Computed values

| compound | symmetry | system | experimental value | functional | remark | result |
|---|---|---|---|---|---|---|
| CsInSe₂ | C2/c, no. 15 | - | - | PBEsol | without LO-TO splitting | ω_max(Γ) 236 cm-1 |
| ordered Mg₀.₅Cd₀.₅Te₀.₅S₀.₅ | Pm, no. 6 | [001], [010] shear strain component = +3.6% | - | B1WC | - | calculated smallest direct gap 1.988 eV; strain energy per atom 1.373 meV atom⁻¹; shear stress τ 0.434 GPa |
| C₂F₆S | P2₁/m, no. 11 | under 2 GPa pressure | - | PET-MAD-S 1.6+D3(BJ) (machine-learned potential) | - | lowest zone-center optical phonon frequency (negative if imaginary) -39.17 cm-1 |
| MoW₄Zr | F4̄3m, no. 216 | - | - | r2SCAN | - | mean atomic volume 17.6 Å³/atom |
| RaTe (radium telluride) | Fm3̄m, no. 225 | - | - | r2SCAN | - | mean atomic volume 47.9 Å³/atom |
| ZnTe (zinc telluride) | R3̄m, no. 166 | - | ZnTe (F-43m): volume 28.22 Å³/atom (diffraction) | r2SCAN+D4 | - | mean atomic volume 28.2 Å³/atom |
| AlRuW | I4mm, no. 107 | - | - | PET-MAD-S 1.6 (machine-learned potential) | - | mean atomic volume 14.3 Å³/atom |
| MoPt₂ | Fd3̄m, no. 227 | - | MoPt2 (Immm): volume 15.06 Å³/atom (diffraction) | r2SCAN-L | - | mean atomic volume 16.3 Å³/atom |
| C₂Ge₂TiV₃ | P3m1, no. 156 | - | - | HSE06 | - | mean atomic volume 11.9 Å³/atom |
| FNaRb₂Te | P4/mmm, no. 123 | - | - | PBEsol | - | calculated smallest direct gap 1.234 eV |
| Ag₃Te₄V | P4̄3m, no. 215 | - | - | HISS | - | mean atomic volume 34.5 Å³/atom |
| Cu₂MgSrZn₂ | P3̄m1, no. 164 | - | - | OFR2 | - | D(E) averaged from about 0.2 eV below to about 0.2 eV above E_F 0.436 states/eV per atom |
| CuLi₅O₄ | C2/m, no. 12 | under biaxial strain of -0.5% in the (100) plane | - | r2SCAN | - | strain energy per atom 0.250 meV atom⁻¹; direction-averaged in-plane stress σ_ip (positive for tension) -0.856 GPa |
| SnSi3 | P-6m2 | - | - | r2SCAN | - | mass per unit volume 3.588 g/cm³; mean nearest-neighbour distance 2.422 Å; unit-cell edge length a 4.027 Å; c-axis length 13.38 Å; mean bond length between the Sn site and its 4 nearest neighbours 2.549 Å |
| L21 GaNi₂V | - | - | - | PET-OMat-S (machine-learned potential) | - | lowest zone-center optical phonon frequency (negative if imaginary) 129.8 cm-1 |
| 6H-zinc monosulfide | P6₃mc, no. 186 | - | ZnS (4-layer polytype, P63mc): volume 19.81 Å³/atom (diffraction) | MACE-MPA-0 (machine-learned potential) | - | mean atomic volume 20.2 Å³/atom |
| HgMg₅S₄Te₂ | R3, no. 146 | - | - | r2SCAN | - | hole eff. mass (directional harmonic avg.) 0.866 mₑ |
| AgCNS | C2/c, no. 15 | - | formation enthalpy 88 kJ/mol (298 K) | WC | doubtful: it includes the strain energy of another functional's geometry | E_form 0.29 eV atom⁻¹ |
| Ra₂S₃Sr | Immm, no. 71 | - | - | HSE06 | - | mean atomic volume 33.1 Å³/atom |
| N₂SnY | R3̄m, no. 166 | - | - | r2SCAN | without LO-TO splitting | ω_max(Γ) 453 cm-1 |
| ScSbO4 | Cmmm | +0.8% uniaxial strain along [010] | - | r2SCAN | - | strain energy per atom 0.568 meV atom⁻¹; tension-positive uniaxial stress 2.306 GPa |
| CaIO₆RbSr | R3, no. 146 | under 10 GPa pressure | - | PBEsol+D3(BJ) | - | calculated electronic band gap 3.28 eV |
| AsLaPt | I4₁md, no. 109 | under biaxial strain of +3% in the (110) plane | - | r2SCAN | - | D(E) averaged from about 0.2 eV below to about 0.2 eV above E_F 0.415 states/eV per atom; strain energy per atom 20.97 meV atom⁻¹; direction-averaged in-plane stress σ_ip (positive for tension) 4.635 GPa |
| CHfMo | Fmmm, no. 69 | - | - | HSE06 | without LO-TO splitting | ω_max(Γ) 562 cm-1 |